## Sr2AuCu in R3m
HSE results
calculated electronic band gap: 0.00 eV

## Sn3S5Te in P3m1
rVV10 results
cell volume per atom: 25.1 A^3/atom

## hexagonal TiMoSe2Te2 in P-6m2, hexagonal
rev-vdW-DF2 results
remark: without LO-TO splitting
highest optical phonon frequency at Γ: 320 1/cm

## tetragonal Ir2ZnAl in I4/mmm, tetragonal
HSE results
density of electronic states g(E) within roughly 0.4 eV on either side of the Fermi level: 0.196 states/eV per atom

## BaPb2SrO4 in P4/mmm
HSE03 results
conduction-band effective mass: 0.17 mₑ

## monoclinic CoPt3 in C2/m, monoclinic, (001) in-plane biaxial strain of +3.6%
r²SCAN results
cell volume per atom: 15.0 A^3/atom
measured: unstrained CoPt3 (Pm-3m): volume = 14.06 Å³/atom (diffraction)

## Lu2ScCo3C6 in C2
r²SCAN results
cell volume per atom: 11.0 A^3/atom

## V3W5 in Im-3m, +1.5% biaxial strain in the (110) plane
r2SCAN+rVV10 results
cell volume per atom: 14.9 A^3/atom

## rhombohedral PdZrF6 in R-3, rhombohedral
GGA-PBEsol results
density of electronic states g(E) within roughly 0.2 eV on either side of the Fermi level: 0.876 states/eV per atom

## rhombohedral Ca3SeO6 in R-3, rhombohedral
GGA-PBEsol results
single-crystal elastic constant C13: 63.27 GPa
single-crystal elastic constant C33: 212.4 GPa
single-crystal elastic constant C44: 50.58 GPa
ν_H: 0.292
speed of sound (longitudinal, polycrystalline): 6.966 km/s
transverse sound velocity v_t of the polycrystalline aggregate: 3.773 km/s

## cubic ScMnCo4 in F-43m, cubic
r2SCAN+rVV10 results
heat of formation: -0.27 eV/atom

## cubic Rh6Al2B in Fm-3m, cubic
GGA-PBEsol results
frequency of the lowest Γ-point optical mode (negative values denote imaginary frequencies): 28.57 1/cm
λ_e-ph: 0.377
average distance an electron travels between collisions at 300 K: 5.188 nm

## orthorhombic Ga2BP3 in Imm2, orthorhombic
optB88-vdW results
cell volume per atom: 17.6 A^3/atom

## Ti2Pt2Ni2InAl in P-4m2
optB88-vdW results
calculated electronic band gap: 0.00 eV

## cubic ScZrRuIr in F-43m, cubic
revTPSS results
cell volume per atom: 16.7 A^3/atom

## tetragonal CaSc2Pt3 in P4/mmm, tetragonal
HSE results
heat of formation: -1.25 eV/atom

## orthorhombic Hf3N2O3 in Cmcm, orthorhombic
r²SCAN results
frequency of the lowest Γ-point optical mode (negative values denote imaginary frequencies): 87.64 1/cm
average κ_L at 300 K: 16.10 W/m·K
average lattice thermal conductivity of the isotopically pure crystal at 300 K: 16.16 W/m·K

## tetragonal La2ZnO2 in I4/mmm, tetragonal
vdW-DF-cx results
cell volume per atom: 21.3 A^3/atom

## monoclinic K2Ba2GaBO6 in Cm, monoclinic
r²SCAN results
cell volume per atom: 16.9 A^3/atom

## orthorhombic LaZnAl in Ima2, orthorhombic
HISS results
calculated electronic band gap: 0.00 eV

## cubic Cu3PSe4 in P-43m, cubic
HSE03 results
density of electronic states g(E) within roughly 0.2 eV on either side of the Fermi level: 0.157 states/eV per atom

## tetragonal RhAg5 in P4/mmm, tetragonal
r2SCAN+rVV10 results
cell volume per atom: 16.3 A^3/atom

## wurtzite CdSe, uniaxially strained by -2.25% along [11-20], zero transverse strain
HSE results
calculated electronic band gap: 1.55 eV
measured: unstrained CdSe (P63mc): band gap = 1.7 eV (bulk)

## SrS2 in I4/mcm, at 3 GPa
PET-MAD-S 1.6 (machine-learned potential) results
average κ_L at 300 K: 7.146 W/m·K
in-plane (⊥ c) lattice thermal conductivity at 300 K: 7.252 W/m·K
κ_L along the c axis at 300 K: 6.936 W/m·K
average lattice thermal conductivity of the isotopically pure crystal at 300 K: 7.198 W/m·K